| crystal | symmetry | system | method | calculated band gap [eV] | lab value |
|---|---|---|---|---|---|
| SnSSe | Cc, #9 | uniaxial strain ε = -0.8% along [010] | PBE0 | 3.18 | SnSSe (alloy, P-3m1): band gap 1.59 eV (nanostructure, diffuse reflectance) |
| InBr (indium(I) bromide) | - | two-dimensional crystal | PBEsol | 2.23 | - |
| ZnO (zinc oxide) | Fm-3m, #225 | in the unit cell of NiO | LDA | 1.79 | unstrained ZnO (phase not stated): band gap 3.4 eV (Zn-excess phosphor) |
| cristobalite-like boron phosphate | - | - | LDA | 7.19 | - |
| SnPbO₂ | Cmc2₁, #36 | under biaxial strain of +4.5% in the (001) plane, other dimensions fixed | HSE06@PBE | 2.33 | - |
| B20 ruthenium monosilicide | - | under biaxial strain of +1.5% in the (110) plane, other dimensions fixed | RPBE | 0.17 | unstrained RuSi (P213): band gap 0.26 eV (electrical transport) |
| matlockite-type BaFCl | - | - | PBEsol | 5.22 | - |
| Sn₂Ge₅Se₇ | C2/m, #12 | uniaxial strain ε = -1% along [001] | PBEsol | 0.00 | - |
| KAlTe₂ | I4/mcm, #140 | -1% isotropic strain within the (001) plane | WC | 1.59 | - |
| Hf3ZrO8 | Amm2 | - | HSE06@PBE | 6.39 | - |
| ordered Sn₀.₂₅Ge₀.₂₅Si₀.₅O₂ | C2, #5 | -1% isotropic strain within the (010) plane | PBE0@PBE | 6.11 | - |
| LaTaO₄ (lanthanum tantalate) | P2/c, #13 | in the unit cell of YTaO₄ | HSE06@PBE | 5.90 | - |
| MgCdZnO₃ | P3m1, #156 | -3% isotropic strain within the (0001) plane | GW (G₀W₀@PBE) | 2.43 | - |
| BiNbTe₄ | P2₁/m, #11 | - | PBEsol | 0.00 | - |
| ordered Sn₀.₅Si₀.₅O₂ | Pnc2, #30 | - | HSE06@PBE | 4.30 | - |
| cubic Laves phase NaPt₂ | - | - | LDA | 0.00 | - |